DFT results

AlAgSiO$_4$ [I$\bar{4}$] was studied in LDA, where its hole effective mass m$_h$* harmonically averaged over directions equals 3.723 mₑ, its polycrystalline shear modulus in the Voigt-Reuss-Hill approximation equals 28.41 GPa, its Young's modulus E in the Hill approximation equals 77.38 GPa, its elastic modulus C$_{11}$ equals 130.4 GPa and its elastic modulus C$_{12}$ equals 63.67 GPa.
Hf$_2$C [P$\bar{3}$m1] was studied in HSE, where its mean atomic volume equals 16.6 Å3/atom.
A15 IrTi$_3$ was studied in GGA-PBEsol, where its mean atomic volume equals 15.2 Å3/atom. Experiment gives it a volume of 15.64 Å³/atom (diffraction).
Within GGA-PBEsol, TaGaO$_4$ [Cmmm] is found to have an isotropic aggregate V$_S$ of 3.565 km/s and a Θ$_D$ (elastic) of 533.9 K.
Within LDA, NaRb$_2$NF$_6$ [Fm$\bar{3}$m] is found to have a CBM effective mass of 1.36 mₑ.
CoFeSi [Pnma] (+2.4% biaxial strain in the (010) plane, other dimensions held) was studied in HISS, where its near-Fermi-level density of states (DOS, window half-width ≈ 0.4 eV) equals 0.295 states/eV per atom, its spin polarisation near the Fermi level equals -36.40 % and its max. atomic spin moment m$_s$ equals 2.921 μ_B.
PdKCsSi$_2$ [P$\bar{6}$m2] was studied in vdW-DF-C09 (remark: doubtful), where its hole effective mass m$_h$* harmonically averaged over directions equals 0.745 mₑ.
HfSeH$_2$ [R3m] was studied in GGA-PBEsol, where its calculated energy band gap equals 0.26 eV.
Within MVS, AgAu$_8$ [I4/mmm] is found to have a near-Fermi-level density of states (DOS, window half-width ≈ 0.2 eV) of 0.253 states/eV per atom.
Within r²SCAN, MnGe4S5 [I4] (spins alternating (001) planes) (remark: doubtful: it includes the strain energy of another functional's geometry) is found to have an energy difference ΔE with respect to the ferromagnetically initialised state of 1.56 meV per Mn atom.
Fe$_2$AgSbTe$_4$ [Aem2] was studied in GGA-PBEsol, where its magnetization M equals 0.04 μB/atom.
Within GGA-PBEsol, NiCoGe$_2$ [P2$_1$/m] is found to have an E$_f$ of -0.23 eV atom⁻¹.
α-SnS [Pnma] was studied in TASK, where its calculated energy band gap equals 1.78 eV. When it is measured, the band gap is 1.1 eV (herzenbergite, indirect).
TaMnBa$_2$O$_6$ [I4/mmm] was studied in PBE+U, where its mean atomic volume equals 13.7 Å3/atom.
Ni$_3$Sb$_2$ [Ibam] (-1% biaxial strain in the (001) plane) was studied in r2SCAN+SOC, where its near-Fermi-level density of states (DOS, window half-width ≈ 0.2 eV) equals 0.461 states/eV per atom.
Pd$_6$ZrLa [P4/mmm] was studied in MACE-MPA-0 (machine-learned potential) (remark: without LO-TO splitting), where its maximum zone-center phonon frequency (no LO-TO splitting) equals 195 cm-1.
Within TM, AgTiF$_6$ [P$\bar{1}$] is found to have a hole effective mass m$_h$* harmonically averaged over directions of 2.150 mₑ and a max. atomic spin moment m$_s$ of 0.623 μ_B.
Co$_3$Ta [Pmmn] was studied in HISS, where its calculated energy band gap equals 0.00 eV.
TaHf$_2$TiO$_8$ [C222] was studied in HSE (remark: not the ground state), where its max. atomic spin moment m$_s$ equals 0.763 μ_B.
Within PET-MAD-S 1.6 (machine-learned potential), ZrPdAl [Imma] is found to have a minimum optical phonon frequency ω$_{min}$ at the Γ point (imaginary modes negative) of 94.91 cm-1.
Within r2SCAN+D3(BJ), C10H9BrClNO2 [P21] (at 4 GPa) is found to have a hole effective mass m$_h$* harmonically averaged over directions of 2.828 mₑ.
InCuTe$_2$ [R3m] was studied in r²SCAN, where its ρ equals 5.944 g/cm^3, its average nearest-neighbor distance ⟨d$_{NN}$⟩ equals 2.644 angstrom, its lattice parameter a equals 4.393 angstrom, its lattice parameter c equals 21.74 angstrom and its minimum distance from Cu to any other atom equals 2.582 angstrom. In experiments on InCuTe2 (chalcopyrite, I-42d), the density is 6.1 g/cm³.
Within r2SCAN-L, Co$_2$Cr [Cmcm] (-2% biaxial strain in the (001) plane) is found to have a calculated energy band gap of 0.00 eV.
Within LAK, Hg3SnSe2Te2 [P4/mmm] (remark: doubtful: it includes the strain energy of another functional's geometry) is found to have an E$_f$ of 0.10 eV atom⁻¹.